Computed values

Task: estimate the PBEsol result for Mn$_{2}$Cd$_{2}$SeTe$_{3}$ [Cm] (+1.5% biaxial strain in the (001) plane) (remark: doubtful: the gap is so narrow that the bands may be crossed or inverted).
Answer: computed E$_{gap}$ 0.0 eV

Task: estimate the r2SCAN result for PbSc$_{2}$S$_{4}$ [Pnma].
Answer: computed E$_{gap}$ 2.0 eV

Q: What does r2SCAN give for Na2TaNbO6 [P4/mmm]?
A: The compression modulus is 206 GPa.

Q: What does PET-OMat-S (machine-learned potential) give for MoWO$_{6}$ [Fm$\bar{3}$m]?
A: The longitudinal sound velocity v$_{l}$ (polycrystalline) is 8.096 km/s, the isotropic aggregate V$_{S}$ is 4.619 km/s and the elastic Debye temperature θ$_{D}$ is 632.4 K.

Q: What does PBE give for MgZn3Te4 [Amm2] (+1.5% biaxial strain in the (001) plane)?
A: The computed E$_{gap}$ is 1.1 eV.
Measurements on unstrained MgZn3Te4 (alloy, F-43m) find a band gap of 2.4 eV (UV-vis-NIR transmittance).

Task: estimate the PBE result for InFeHf [P2$_{1}$/m].
Answer: magnetic moment per atom 0.0 Bohr magnetons per atom

Task: estimate the PBE result for NiCo$_{2}$FeB$_{2}$ [Cm] (remark: doubtful).
Answer: magnetic moment per atom 0.8 Bohr magnetons per atom

Task: estimate the PBEsol0 result for AlGaN$_{2}$ [R3m] (R3m order with 50% unlike pairs) (remark: doubtful: it includes the strain energy of another functional's geometry).
Answer: energy difference ΔE with respect to the R3m arrangement having 38% dissimilar-atom pairs -0.672 meV/atom

Q: What does PBE0+D4 give for AlN [F-43m] (-1% uniaxial strain along [001])?
A: The computed E$_{gap}$ is 5.2 eV.
Measurements on unstrained AlN (zincblende, F-43m) find a band gap of 5.34 eV.

Q: What does PBEsol give for TiHfN$_{2}$ [P4/mmm] (on the lattice of HfZrN2)?
A: The average DOS within approximately ±0.2 eV of the Fermi level is 0.466 states/eV per atom, the Fermi-surface average of v$_{F}$ is 6.634 10⁵ m/s, the G$_{VRH}$ is 139.9 GPa, the Hill Young's modulus E$_{H}$ is 334.3 GPa, the elastic tensor component C$_{11}$ is 369.5 GPa and the elastic tensor component C$_{12}$ is 96.53 GPa.

Q: What does LAK give for tantalum mononitride [P6$_{3}$mc]?
A: The average DOS within approximately ±0.2 eV of the Fermi level is 0.146 states/eV per atom.

Q: What does r2SCAN give for rubidium hexafluorostannate(IV) [P$\bar{3}$m1]?
A: The computed E$_{gap}$ is 6.1 eV.

Q: What does MACE-MPA-0 (machine-learned potential) give for MgRh [Pm$\bar{3}$m] (on the lattice of RhAl)?
A: The longitudinal sound velocity v$_{l}$ (polycrystalline) is 6.149 km/s, the isotropic aggregate V$_{S}$ is 3.175 km/s and the elastic Debye temperature θ$_{D}$ is 444.4 K.

Task: estimate the WC result for C54 titanium disilicide [Fddd] (-1% biaxial strain in the (001) plane).
Answer: average DOS within approximately ±0.2 eV of the Fermi level 0.372 states/eV per atom

Task: estimate the PBEsol result for IrTaBa$_{2}$O$_{6}$ [P4/mmm] (+1.5% biaxial strain in the (001) plane).
Answer: average DOS within approximately ±0.2 eV of the Fermi level 0.310 states/eV per atom, E$_{strained}$ − E$_{unstrained}$ 7.317 meV/atom and average in-plane normal stress (+ tensile, − compressive) 5.802 GPa

Q: What does MACE-MPA-0 (machine-learned potential) give for Zr$_{2}$SrPbO$_{6}$ [Fm$\bar{3}$m]?
A: The G$_{VRH}$ is 81.75 GPa, the Hill Young's modulus E$_{H}$ is 209.3 GPa, the elastic tensor component C$_{11}$ is 307.0 GPa, the elastic tensor component C$_{12}$ is 84.91 GPa, the elastic tensor component C$_{44}$ is 66.48 GPa and the polycrystalline Poisson's ratio ν (Hill average) is 0.281.

Task: estimate the PBE0 result for TiSnBa$_{2}$O$_{6}$ [Fm$\bar{3}$m] (+1% biaxial strain in the (001) plane).
Answer: computed E$_{gap}$ 4.8 eV

Task: estimate the PBE result for CuAl [P4/mmm] (-2% biaxial strain in the (110) plane).
Answer: atomic volume 13 Å³/atom
When unstrained CuAl (C2/m) is measured, the volume is 14.03 Å³/atom (diffraction).

Task: estimate the PET-OMAD-S+D3(BJ) (machine-learned potential) result for 4H-SiC [P63mc] (+2.4% biaxial strain in the (0001) plane, other dimensions held) (remark: without LO-TO splitting).
Answer: highest-frequency Γ mode without LO–TO splitting 885 cm-1
Measurements on unstrained SiC (3C (zinc blende), F-43m) find a highest zone-centre phonon of 797.5 cm⁻¹ (292 K, FTIR reflectance).

Task: estimate the PBEsol result for BaSrTi2O6 [P4/mmm] (-1% uniaxial strain along [001]).
Answer: a-axis lattice constant 3.947 Å, c-axis length 7.790 Å, D$_{calc}$ 5.702 g/cm3, average nearest-neighbor distance ⟨d$_{NN}$⟩ 2.113 Å, minimum distance from Sr to its nearest neighbors 2.727 Å and first-shell Sr bond distance (max.) 2.791 Å

Task: estimate the PBEsol result for In$_{2}$YLaO$_{6}$ [P3m1] (at 6 GPa).
Answer: harmonic mean of the directional hole effective masses 3.921 m0

Q: What does SevenNet-0 (machine-learned potential) give for Eu3FeO [Pm-3m]?
A: The lowest optical-branch frequency at the BZ center (negative for an imaginary mode) is -50.66 cm-1.

Task: estimate the PBEsol result for TaSbO5 [P1] (P1 order with 67% unlike pairs) (remark: doubtful).
Answer: harmonic mean of the directional hole effective masses 2.226 m0

Task: estimate the PBE result for ZrHfGe$_{2}$O$_{8}$ [I$\bar{4}$] (+1% biaxial strain in the (100) plane).
Answer: atomic volume 11 Å³/atom